Q: What does DFT-r2SCAN give for the V-Ni-In compound VNi6In (P4/mmm)?
A: The unit-cell edge length a is 3.609 Å and the lattice parameter c is 7.179 Å.

Q: What does DFT-r2SCAN give for a magnesium-for-tungsten substitution (MgW) in barium tungsten oxide (Ba3W2O9) (R-3c) (1/4 substitution)?
A: The unit-cell edge length a is 10.31 Å, the lattice parameter c is 13.63 Å, the mean dopant–neighbour distance over the 3 closest atoms is 1.982 Å and the volumetric strain based on volume per atom is 0.360 %.

Q: What does DFT-PBEsol give for an antimony-for-sulfur substitution (SbS) (site 1 of 2) in uranium scandium sulfide (UScS3) (Cmcm) (x_Sb = 5.56%)?
A: The unit-cell edge length a is 3.674 Å, the b-axis lattice constant is 12.07 Å, the lattice parameter c is 9.019 Å, the mean dopant–neighbour distance over the 4 closest atoms is 2.890 Å and the volumetric strain based on volume per atom is 1.907 %.

Q: What does DFT-r2SCAN give for TiW (R3)?
A: The unit-cell edge length a is 7.165 Å and the lattice parameter c is 8.778 Å.

Q: What does DFT-r2SCAN give for B2 FeSi?
A: The unit-cell edge length a is 2.727 Å.
Experiment gives FeSi (Pm-3m) a = 2.77 Å (film, X-ray diffraction).

Q: What does r2SCAN+D3(BJ) give for a sodium-for-hafnium substitution (NaHf) in hafnium selenide (HfSe3) (P21/m) (x_Na = 12.5%)?
A: The unit-cell edge length a is 5.417 Å, the b-axis lattice constant is 3.709 Å, the lattice parameter c is 9.689 Å, the mean dopant–neighbour distance over the 8 closest atoms is 3.000 Å and the volumetric strain based on volume per atom is 2.432 %.

Q: What does DFT-r2SCAN give for lanthanum cobalt copper arsenide (La2Co3CuAs4) (P-4m2)?
A: The unit-cell edge length a is 4.233 Å and the lattice parameter c is 9.595 Å.

Task: estimate the DFT-r2SCAN result for a titanium-for-indium substitution (TiIn) in CsCl-type PdIn (1/16 substitution).
Answer: unit-cell edge length a 3.261 Å, mean dopant–neighbour distance over the 8 closest atoms 2.729 Å and volumetric strain based on volume per atom -0.477 %

Task: estimate the DFT-r2SCAN result for a manganese-for-magnesium substitution (MnMg) in Mg-Pd-Zn compound Mg2PdZn5 (I4/mmm) (1/8 substitution) (remark: doubtful: the k-mesh, or the interpolation on it, may be too coarse).
Answer: unit-cell edge length a 5.535 Å and lattice parameter c 7.877 Å

Q: What does DFT-r2SCAN give for Rb4SSe (P4/mmm)?
A: The unit-cell edge length a is 5.589 Å and the lattice parameter c is 7.920 Å.

Q: What does DFT-r2SCAN give for a tantalum-for-zinc substitution (TaZn) in kesterite-type Cu2ZnGeTe4 (1/4 substitution)?
A: The unit-cell edge length a is 6.056 Å, the lattice parameter c is 12.08 Å, the mean dopant–neighbour distance over the 4 closest atoms is 2.647 Å and the volumetric strain based on volume per atom is 1.805 %.

Q: What does DFT-r2SCAN give for barium platinum phosphide (BaPt2P) (I41/amd)?
A: The unit-cell edge length a is 5.249 Å and the lattice parameter c is 15.19 Å.

Task: estimate the DFT-r2SCAN result for TaMo2CrN2 (P4mm).
Answer: unit-cell edge length a 3.058 Å and lattice parameter c 7.622 Å

Q: What does DFT-r2SCAN give for Ta substituting for W (next to 2 Ge and 8 Si) in WMoGeSi3 (P4/mmm) (1 in 8)?
A: The unit-cell edge length a is 3.237 Å, the lattice parameter c is 15.87 Å, the mean dopant–neighbour distance over the 10 closest atoms is 2.650 Å and the volumetric strain based on volume per atom is 0.441 %.

Q: What does DFT-HSE06 give for B2NP (Pmc21)?
A: The unit-cell edge length a is 2.870 Å, the b-axis lattice constant is 5.017 Å, the lattice parameter c is 4.761 Å, the mass density is 3.227 g/cc, the mean NN distance is 1.689 Å and the shortest interatomic distance d_min is 1.594 Å.

Task: estimate the DFT-r2SCAN result for Hg substituting for Ga (site 2 of 2) in Ga3BP4 (P-4m2) (1 in 12).
Answer: unit-cell edge length a 3.662 Å, lattice parameter c 10.82 Å, mean dopant–neighbour distance over the 4 closest atoms 2.470 Å and volumetric strain based on volume per atom 1.092 %

Task: estimate the DFT-r2SCAN result for a copper-for-nickel substitution (CuNi) (site 1 of 3) in magnesium nickel oxide (Mg3Ni5O8) (R-3m) (1/10 substitution) (remark: not the ground state).
Answer: unit-cell edge length a 5.931 Å, lattice parameter c 14.43 Å, mean dopant–neighbour distance over the 6 closest atoms 2.128 Å and volumetric strain based on volume per atom -0.149 %

Task: estimate the r2SCAN+D3(BJ) result for a bismuth-for-tin substitution (BiSn) in gallium tin iodide (Ga2SnI6) (R3) (1/4 substitution).
Answer: unit-cell edge length a 7.374 Å, lattice parameter c 23.28 Å, mean dopant–neighbour distance over the 6 closest atoms 3.277 Å and volumetric strain based on volume per atom 0.048 %

Q: What does DFT-r2SCAN give for zinc-blende SnGe?
A: The unit-cell edge length a is 6.127 Å, the mass density is 5.525 g/cc, the mean NN distance is 2.653 Å and the Ge–neighbour distance averaged over the 4 closest atoms is 2.653 Å.

Task: estimate the DFT-r2SCAN result for a sheet of Y2CI2.
Answer: unit-cell edge length a 3.877 Å and distance between the outermost atomic planes 6.933 Å

Q: What does DFT-HSE06 give for a selenium-for-chlorine substitution (SeCl) (site 4 of 4) in KMo2O2Cl7 (C2/c) (1/14 substitution)?
A: The unit-cell edge length a is 11.29 Å, the b-axis lattice constant is 11.94 Å, the lattice parameter c is 10.85 Å, the average distance from the dopant site to its nearest neighbor is 2.235 Å and the volumetric strain based on volume per atom is 1.561 %.

Q: What does DFT-r2SCAN give for the Sr-Pd-Ag compound SrPdAg4 (F-43m)?
A: The unit-cell edge length a is 7.844 Å.

Q: What does DFT-r2SCAN give for lead cadmium tin telluride (Pb2CdSnTe4) (P4/mmm)?
A: The unit-cell edge length a is 4.527 Å, the lattice parameter c is 12.75 Å, the mass density is 7.348 g/cc, the mean NN distance is 3.143 Å and the Cd–neighbour distance averaged over the 6 closest atoms is 3.169 Å.

Q: What does DFT-r2SCAN give for a nickel-for-cobalt substitution (NiCo) in Fe-Co-Pt compound Fe5CoPt4 (Pmmm) (1/4 substitution)?
A: The unit-cell edge length a is 2.734 Å, the b-axis lattice constant is 3.615 Å, the lattice parameter c is 13.62 Å, the mean dopant–neighbour distance over the 12 closest atoms is 2.604 Å and the volumetric strain based on volume per atom is -0.202 %.